DFT results

At the LDA level, PbSi5C4Ge2 [R3, No. 146] shows an average volume per atom of 14.4 Å³/atom.

According to r²SCAN, ordered K0.5Li0.5Ta0.5Nb0.5O3 [R3, No. 146] (remark: doubtful) has an orientationally averaged effective hole mass (harmonic average) of 1.960 m0.

At the PET-OMat-S (machine-learned potential) level, ordered Cd1.5Zn1.5P2 [P-43m, No. 215] shows an average volume per atom of 21.5 Å³/atom.

According to PBE+rVV10L, VSnS3Se [P3m1] has a magnetization M of 0.17 Bohr magnetons per atom.

At the LDA level, TiSn2S3Se3 [P3m1, No. 156] (-2.4% biaxial strain in the (0001) plane, other dimensions held) shows a computed band-gap energy of 0.00 eV.

According to PBE+D3(BJ), ordered WS1.25Te0.75 [P3m1, No. 156] (+1% uniaxial strain along [1-100]) has a computed band-gap energy of 0.00 eV.

At the PBE+D3(BJ) level, Cs3CuO [P63/mmc] (-1% uniaxial strain along [1-100]) shows an average volume per atom of 37.0 Å³/atom.

According to LAK, La3YC [Pm-3m, No. 221] has a mean density of states in a window of roughly ±0.2 eV centred on E_F of 1.345 states/eV per atom.

At the LDA level, vacancy-ordered double perovskite Cs2PtBr6 [Fm-3m, No. 225] shows a computed min. direct gap of 1.238 eV. When it is measured, the optical gap is 1.88 eV (powder).

At the LDA level, CdSnO2 [P4/nmm, No. 129] (on the lattice of MgSnO2) shows a CBM effective mass of 0.28 m0.

At the PBE0@PBE level, Sb2Se3 [Pnma, No. 62] (+2% biaxial strain in the (100) plane) shows a computed band-gap energy of 1.92 eV. Measurements on unstrained Sb2Se3 (Pnma) find a band gap of 1.2 eV (300 K).

According to PBEsol, Zn3O4 [Fd-3m, No. 227] (-1.2% biaxial strain in the (111) plane) has a unit-cell edge length a of 8.372 Å, a calculated density of 5.891 g/cm^3, a mean nearest-neighbor separation of 1.959 Å, a shortest Zn–neighbor distance in the first coordination shell of 1.930 Å, a maximum distance from Zn to its first-shell neighbors of 2.027 Å and an out-of-plane strain normal to (111) of 1.154 %.